Computed values

With LAK, we obtain for the (11-20) facet of YSeH in P-6m2 (5.7 Å film) (remark: doubtful: it includes the strain energy of another functional's geometry) a γ_surf of 1.2 J/m^2.
Calculations on a two-dimensional structure of InBi4SbTe9 in Cm (2 layers) with PBE+D3(BJ) (remark: doubtful) yield a conduction band minimum below the vacuum level of 4.7 eV.
Calculations on the neutral point defect v_Zr in W2Zr in I41/amd (under -2.4% of biaxial strain in the (001) plane, 24-atom cell) with LAK yield a DOS within ~0.4 eV of EF of 0.686 states/eV per atom.
With HSE06@PBE, we obtain for the (001) surface of ZrOS in P213 (5.7 Å film) a conduction band minimum below the vacuum level of 2.7 eV.
Calculations on Sn2GeSi in P-4m2 with GGA-PBEsol yield an isotropic shear modulus μ (Hill approximation) of 33.82 GPa, a Young's modulus (Voigt–Reuss–Hill average) of 84.48 GPa, a single-crystal elastic constant C11 of 106.0 GPa, a single-crystal elastic constant C12 of 22.69 GPa and a single-crystal elastic constant C13 of 40.10 GPa.
Calculations on the (311) facet of Cu2Co in Fm-3m (8.2 Å film) with GGA-PBEsol yield a γ_surf of -0.3 J/m^2.
Calculations on the neutral point defect v_S (next to 3 Ga) in Ga3InSe2S2 in P3m1 (32-atom cell) with GGA-PBE yield a calculated maximum gap around the Fermi energy of 0.482 eV and a calculated ε(lowest unoccupied) − ε(highest occupied) of 0.367 eV.
With GGA-PBE, we obtain for TiSc2SiO7 in Cm (remark: without LO-TO splitting) a highest optical phonon frequency at Γ of 974 cm⁻¹.
With PBE+D3, we obtain for the neutral point defect v_In (site 4 of 4) in In7As6Sb in I-4m2 (28-atom cell) (remark: doubtful) a total spin moment ms of the cell of 0.000 μ_B and a maximum atom-resolved spin moment of 0.000 μ_B.
Calculations on the (11-20) surface of SrZn2AsSb in P3m1 (8.7 Å film) with GGA-PBEsol yield a conduction band minimum below the vacuum level of 3.1 eV.
With LDA, we obtain for the point defect Ge_Si in La3Si2 in P4/mbm (1 in 12) a substitution energy E_sub of -0.3 eV.
With GGA-PBE, we obtain for Al2RbKGe2O8 in P3 a maximum phonon frequency at Γ (simulation cell) of 964.2 cm⁻¹.
Calculations on Zn4S2SeTe in Cm with PET-MAD-S 1.6+D3(BJ) (machine-learned potential) yield a bulk modulus B of 66 GPa.
Calculations on the (0001) facet of β-Si3N4 in P63/m (5.8 Å film) with HSE06@PBE yield a calculated band gap of 3.7 eV. Experimentally, bulk Si3N4 (amorphous) has a band gap of 5.0 eV (stoichiometric).
With r²SCAN, we obtain for the point defect Sb_Sn (next to 4 Si) in SnGeSi in P3m1 (1 in 8) a DOS within ~0.4 eV of EF of 0.202 states/eV per atom.
Calculations on PtSrAs in P63/mmc with revPBE yield a calculated band gap of 0.0 eV. As measured, PtSrAs (P63/mmc) has a band gap of 0 eV (a metal, no gap).
Calculations on Br substituting for Te in trigonal Te in P3221 (1 in 27) with GGA-PBE (remark: doubtful: it includes the strain energy of another functional's geometry) yield a substitution energy E_sub of -0.1 eV.
Calculations on the (001) surface of rock-salt TaC in Fm-3m (11.2 Å film) with MS2 yield a DOS within ~0.2 eV of EF of 0.323 states/eV per atom.
With r²SCAN+D3(BJ), we obtain for a two-dimensional structure of Sb3GaSeS3Te2 in Cm (1 layer) an average electron effective mass of 0.37 mₑ.
With bond-order (force field), we obtain for Cd3SeTe2 in Imm2 a V/N of 32 Å³/atom.
Calculations on the (10-10) facet of wurtzite GaSb (7.6 Å film) with PET-OMat-S+D3(BJ) (machine-learned potential) yield a γ_surf of 0.6 J/m^2.
Calculations on a neutral O vacancy (site 3 of 3) in P2O5 in Fdd2 (42-atom cell, P-rich) with r²SCAN (remark: doubtful: it includes the strain energy of another functional's geometry) yield a formation enthalpy of 1.8 eV.
With HSE06@PBE, we obtain for the (010) facet of NbAlO4 in Cmmm (12.9 Å film) a conduction band minimum below the vacuum level of 4.7 eV.
Calculations on P substituting for S in demicheleite-(I) (BiSI) in Pnma (1 in 8) with LDA yield a total spin moment ms of the cell of 0.999 μ_B and a maximum atom-resolved spin moment of 0.540 μ_B.